VTiO4(010) (Cmmm), film thickness 13.1 Å | DFT (PBE) | total magnetic moment per atom 0.17 μ_B/atom
Zr2HfS2Se2Te2 (C2), titanium at the zirconium position (site 1 of 2), 1 in every 6 substituted | rVV10 | ΔE_sub 0.82 eV
HfTi5N6 (C2/m), (100) surface, 9.0 Å film | DFT (PBE) | density of states within about 0.2 eV of the Fermi energy 0.339 states/eV per atom
WC-type vanadium nitride(11-20) (P-6m2), film thickness 8.1 Å | DFT (PBEsol) | surface energy σ 3.67 J m-2
ZrTiSi2 (P21/m), (010) surface, 7.4 Å film | DFT (r2SCAN) | density of states within about 0.2 eV of the Fermi energy 0.516 states/eV per atom
thortveitite-type magnesium pyroarsenate | revTPSS | calculated smallest direct gap 3.676 eV
Si5GeAs3P3, sheet | PBE0@PBE | calculated energy gap 3.05 eV
Cd2P3I(001) (C2/c), film thickness 3.7 Å | PBE+D3(BJ) | ionization potential 4.88 eV
Cd2PI (R3m), (11-20) surface, 6.5 Å film | CHGNet 0.3.0 (machine-learned potential) | surface energy σ 0.18 J m-2
rock salt cadmium oxide(001), film thickness 4.7 Å | r2SCAN+D3(BJ) | calculated smallest direct gap 1.776 eV [experiment: bulk CdO (rocksalt, Fm-3m): smallest direct gap 2.3 eV (optical band gap)]
CsCNO(001) (Pnma), film thickness 11.2 Å | PBE+D4 | calculated smallest direct gap 4.523 eV
beta-TaNO (P21/c), (001) surface, 7.7 Å film | PBE0@PBE | calculated smallest direct gap 4.009 eV [experiment: bulk TaNO (P21/c): smallest direct gap 2.67 eV (powder, optical)]
Ga2In3P5(100) (I-4m2), film thickness 6.1 Å | DFT (r2SCAN) (remark: doubtful: it includes the strain energy of another functional's geometry) | surface energy σ 0.82 J m-2
cesium bifluoride, (100) film, thickness t ≈ 9 Å (ordered-cell indices), Br substitution at the outermost F sites | revTPSS | conduction band minimum below the vacuum level 1.87 eV
rutile-type zirconia(100), film thickness 9.7 Å | hybrid DFT (HSE06) | ionization potential 8.58 eV
wurtzite MgTe (P63mc), (11-20) surface, 6.8 Å film | DFT (PBEsol) | surface energy σ 0.36 J m-2
KCsH2F4(100) (I422), film thickness 5.9 Å | PBE+D3(BJ) (remark: doubtful: the cells may differ in a second way, such as a distortion that only some of them made, so their differences needn't come from the stated change) | conduction band minimum below the vacuum level 1.17 eV
SnCuAuAg (P3m1) | DFT (PBEsol) | atomic volume 19.1 A^3/atom
Nb2AsP (Pc) | DFT (PBEsol) | atomic volume 16.3 A^3/atom
molybdenum monoarsenide (I41md), ε_biaxial = +0.5%, strain plane (001) | DFT (PBEsol) | unit-cell edge length a 3.343 Å | c 11.44 Å
InBiSb2Te6 (Cm), sheet, layer count 1 | DFT-LDA (remark: doubtful) | ionization potential 5.30 eV
Ge2ScBiSeTe4 (Cm) | DFT (PBE) | atomic volume 31.4 A^3/atom
CoNiGe2Si2 (R-3m) | DFT (PBEsol) | enthalpy of formation -0.36 eV/atom
HfZnNa2O4(010) (C2/m), film thickness 7.8 Å | HSE06@PBE | calculated smallest direct gap 3.388 eV
ZrPtSi (Pnma) | DFT (PBE) | enthalpy of formation -1.17 eV/atom
silver, (0001) film, approximately 7 Å thick, with Ni on the outermost Ag sites | RPBE | calculated energy gap 0.00 eV
AlInPAs(11-20) (R3m), film thickness 4.1 Å | RPBE (remark: doubtful: it includes the strain energy of another functional's geometry) | surface energy σ 0.36 J m-2
Sn5Si3 (Cm) | DFT (r2SCAN) | unit-cell edge length a 16.14 Å | b-axis lattice constant 4.328 Å | c 7.509 Å | conventional unit cell angle β 117.6 degrees
GaIn3Se3S (Cm), sheet, 2-layer slab | PBE+D4 | calculated smallest direct gap 1.220 eV
Ba3SrNb2O9 (P-3m1) | PBE+rVV10L | calculated max. energy gap near EF 2.989 eV | calculated HOMO-LUMO gap 2.989 eV
SnZn4Ge3O12 (Cm) | MACE-MPA-0 (machine-learned potential) | atomic volume 15.4 A^3/atom
CaZrAl2Pb2 (I4mm) | DFT-LDA | enthalpy of formation -0.27 eV/atom